Simulation summary

As measured, AuCl (I41/amd) has a formation enthalpy of -35.2 kJ/mol (298 K). According to LDA, gold monochloride (AuCl) [I4/mmm, #139] has a formation energy per atom of 0.01 eV/atom.

At the LDA level, Pb3SnS4 [P4/mmm, #123] (+1.6% equibiaxial strain in (110)) shows an average volume per atom of 24.8 Å³/atom.

As measured, ZrO2 (P21/c) has a volume of 11.74 Å³/atom (diffraction). According to PBEsol, cotunnite-type zirconium oxide [Pnma, #62] has an average volume per atom of 9.9 Å³/atom.

At the LDA level, In3Ga2AlP6 [Cm] (+2.25% biaxial strain in the (001) plane) shows an average volume per atom of 22.7 Å³/atom.